DFT results

At the PBEsol level, GaAlBi2 (P3m1, No. 156) (uniaxial strain ε = -0.8% along [0001]) shows a lowest optical-branch frequency at the BZ center (negative for an imaginary mode) of 24.19 cm⁻¹. At the r2SCAN level, PbNi2O3 (Cmmm, No. 65) shows a mean atomic volume of 13.5 A^3/atom. According to GW (G₀W₀@PBE), rock-salt LiI has a calculated lowest direct bandgap of 5.958 eV. Measurements on LiI (Fm-3m) find a band gap of 6.1 eV (rock salt, mostly low-temperature values). According to r2SCAN, Ag2PdSn (Pm, No. 6) (ε_biax = -1.5% in the (100) plane) has a d_max from Sn to its first coordination shell of 3.410 Å and a strain perpendicular to the (100) plane of 2.833 %. According to GW (G₀W₀@PBE), hexagonal CdSe has a calculated band gap of 1.34 eV. As measured, it has a band gap of 1.7 eV (hexagonal). According to PBE+D3, MgZnF4 (I41/amd) (remark: doubtful) has a direction-averaged hole mass m_h (harmonic mean) of 2.277 mₑ. At the PBE+U level, NaLuNi6O8 (P1, No. 1) shows a maximum site-projected spin moment of 1.670 μ_B. At the LDA level, CoBiTe (P2/m, No. 10) (uniaxial strain ε = +2.4% along [100]) shows a D(E) averaged from about 0.2 eV below to about 0.2 eV above E_F of 0.582 states/eV per atom. At the PET-OMat-S (machine-learned potential) level, HfW5N6 (C2/m, No. 12) (remark: without LO-TO splitting) shows a highest Γ-point phonon frequency of 659 cm⁻¹. According to HSE06@PBE, wurtzite ZnTe (ε_biax = +0.5% in the (0001) plane) has a calculated lowest direct bandgap of 1.903 eV. Experimentally, ZnTe (P63mc) has a band gap of 2.3 eV (nanostructure, micro-photoluminescence of single nanowires at room temperature). At the optB88-vdW level, Li2ZnSnSe4 (I-4, No. 82) shows an electron effective mass m* of 0.25 mₑ. At the rev-vdW-DF2 level, InPO3 (R3m) (-1.5% uniaxial strain along [11-20]) shows an E_strained − E_unstrained of 1.139 meV/atom and a uniaxial stress σ (positive in tension) of -1.796 GPa. At the rev-vdW-DF2 level, MoSeTe (P-6m2, No. 187) (ε_biax = +1% in the (0001) plane) shows a calculated band gap of 0.00 eV. At the PBE+rVV10L level, Ge5Si11 (Pm, No. 6) (ε_biax = -0.5% in the (001) plane) shows a direction-averaged hole mass m_h (harmonic mean) of 0.172 mₑ. At the PET-OMat-S (machine-learned potential) level, AcN (P63mc) (-0.75% biaxial strain in the (0001) plane) (remark: without LO-TO splitting) shows a highest Γ-point phonon frequency of 409 cm⁻¹. According to MACE-MPA-0 (machine-learned potential), CaCdAsI (Pmm2, No. 25) has an E_f of -0.78 eV per atom. According to PBE, a 2D form of WMoS4 (under an in-plane biaxial strain of +0.75%) has an E_strained − E_unstrained of 1.492 meV/atom and an average in-plane stress σ_2D (+ tensile, − compressive) of 1.235 N/m. According to r2SCAN, Ge2Si5C5 (Cm) (at 8 GPa) has a mean distance to the closest neighbouring atom of 1.809 Å. According to PW91, MgZn3Cd2O6 (Cm, No. 8) has an electron effective mass m* of 0.14 mₑ. At the rSCAN level, YNi2B2C (I4/mmm, No. 139) shows a D(E) averaged from about 0.2 eV below to about 0.2 eV above E_F of 0.444 states/eV per atom. At the PBE level, CoPt3Ni4Si8 (Pm, No. 6) shows a D(E) averaged from about 0.4 eV below to about 0.4 eV above E_F of 0.296 states/eV per atom. According to PBE, Hf5GaSn3 (P6_3/mcm, No. 193) has a D(E) averaged from about 0.4 eV below to about 0.4 eV above E_F of 0.552 states/eV per atom. According to SevenNet-0 (machine-learned potential), NaBaZrBiO6 (F-43m, No. 216) has an E_f of -2.19 eV per atom. According to GLLB-SC, a sheet of ScGe2SbS5 (remark: doubtful: the result may have an error that comes from the set-up or the analysis) has an electron effective mass m* of 1.89 mₑ.